SnSSe (space group I212121) was studied in HSE06, where its calculated band gap equals 2.70 eV. In experiments on SnSSe (alloy, P-3m1), the band gap is 1.59 eV (nanostructure, diffuse reflectance). Ca2Ni3 (space group P-3m1) was studied in HSE06, where its calculated band gap equals 0.00 eV. Within PBEsol, Ta4Nb4MnFe (space group Cmmm) (remark: doubtful: it relaxed to a cell whose proportions differ from the given one's by over 8%) is found to have a bulk modulus of 211 GPa. Within PBEsol, CaTi2Ir3 (space group P4/mmm) (remark: without LO-TO splitting) is found to have a highest zone-center phonon of 333 cm⁻¹. Within r2SCAN, L12 PtPd3 (space group Pm-3m) is found to have a density of 14.27 g/cm³, a mean distance to the nearest neighbour of 2.766 Å, a lattice constant a of 3.912 Å and a mean distance from the Pd site to its 12 nearest neighbours of 2.766 Å. Within r2SCAN+D3(BJ), GaPGeS (space group P3m1) is found to have a highest zone-centre vibration of the computed cell of 382.4 cm⁻¹. TaNiGa (space group F-43m) (+2% biaxial strain in the (001) plane, other dimensions held) was studied in TPSS, where its energy relative to the unstrained cell equals 14.53 meV/atom and its mean in-plane stress, positive in tension equals 7.529 GPa. Within MACE-MPA-0 (machine-learned potential), GdAlTe2 (space group P1) is found to have a highest zone-centre vibration of the computed cell of 241.0 cm⁻¹. Ca2ZnNi2 (space group Immm) (+1.6% biaxial strain in the (100) plane) was studied in r2SCAN, where its volume equals 19.2 Å³ per atom. Within r2SCAN, Zr2Fe2Al (space group Immm) (-1.5% uniaxial strain along [100]) is found to have a volume of 16.0 Å³ per atom. Within SCAN, gallium orthoniobate (space group I-4) is found to have a calculated band gap of 5.55 eV. Within r2SCAN0, chalcopyrite magnesium germanium diarsenide is found to have a volume of 24.1 Å³ per atom. Within WC, YPdAuAg (space group F222) is found to have a density of states within about 0.4 eV of the Fermi level of 0.409 states/eV per atom. Within BLYP, ordered Hg0.6Zn0.4Te (space group I-4m2) (+1.2% uniaxial strain along [001]) is found to have a calculated band gap of 0.00 eV. Zr2Pt2GaSb (space group I-42d) was studied in AM05, where its hole mass (harmonic mean over directions) equals 0.644 m_e. Within PBEsol, Fe3MgSn2 (space group P6/mmm) is found to have a formation energy of 0.07 eV per atom. Within HSEsol, Sb3AlNAs3 (space group Cm) (on the lattice of In3AlNAs3) is found to have a calculated band gap of 0.00 eV. V3Cr (space group P4/mmm) was studied in HSE06 (remark: without LO-TO splitting), where its highest zone-center phonon equals 320 cm⁻¹. ZrSiC2 (space group Cm) was studied in PET-OMAD-S (machine-learned potential), where its formation energy equals -0.04 eV per atom. TiNbCu3Al3 (space group P4mm) was studied in r2SCAN, where its volume equals 14.5 Å³ per atom. Within PBEsol, HgAl2Se4 (space group P-42m) is found to have a volume of 25.3 Å³ per atom. As measured, HgAl2Se4 (I-4) has a volume of 24.99 Å³/atom (diffraction). Ti2Ta2SeS (space group Imma) was studied in r2SCAN+D3(BJ)-ATM, where its density of states within about 0.4 eV of the Fermi level equals 0.521 states/eV per atom and its energy of mixing from TiTaSe and TiTaS in the P4/nmm structure equals 4.131 meV/atom. Within r2SCAN+rVV10, TiWS2Te2 (space group P-6m2) (+2% uniaxial strain along [11-20], other dimensions held) is found to have a magnetic moment of 0.03 μB per atom. Within r2SCAN+D3(BJ), ZnSnAsSb (space group R3m) is found to have a formation energy of -0.12 eV per atom. Sr2CdO2ClBr (space group I4mm) was studied in PBEsol, where its lowest optical phonon at the zone centre (negative if imaginary) equals 51.72 cm⁻¹, its mean electronic relative permittivity equals 4.072, its long-wavelength refractive index (mean over directions) equals 2.018 and its birefringence (extraordinary less ordinary index) equals -0.001. Co2NiSi3P6 (space group C2) (-1.2% biaxial strain in the (010) plane) was studied in SevenNet-0 (machine-learned potential) (remark: doubtful: it relaxed to a cell whose proportions differ from the given one's by over 8%), where its volume equals 16.2 Å³ per atom. Within PBEsol, CdMgZnSSe2 (space group Cc) (+1.5% uniaxial strain along [010]) is found to have a volume of 24.4 Å³ per atom. Mn2Co4Al3In3 (space group I4/mmm) was studied in PBEsol, where its lowest optical phonon at the zone centre (negative if imaginary) equals 93.75 cm⁻¹. BiSbSSe2 (space group P3m1) was studied in optPBE-vdW, where its elastic constant C13 equals 13.53 GPa, its elastic constant C33 equals 31.22 GPa, its elastic constant C44 equals 6.56 GPa and its Poisson's ratio (Hill average) equals 0.290. Within r2SCAN, γ-lead tetragermanate is found to have a formation energy of -1.74 eV per atom. Within PBEsol, LaLuCu2O2Se2 (space group P4mm) (-2% biaxial strain in the (100) plane) (remark: without LO-TO splitting) is found to have a highest zone-center phonon of 502 cm⁻¹. CuAu-type copper indium disulfide was studied in r2SCAN, where its calculated band gap equals 0.35 eV. As measured, CuInS2 (phase not stated) has a band gap of 1.55 eV (77 K).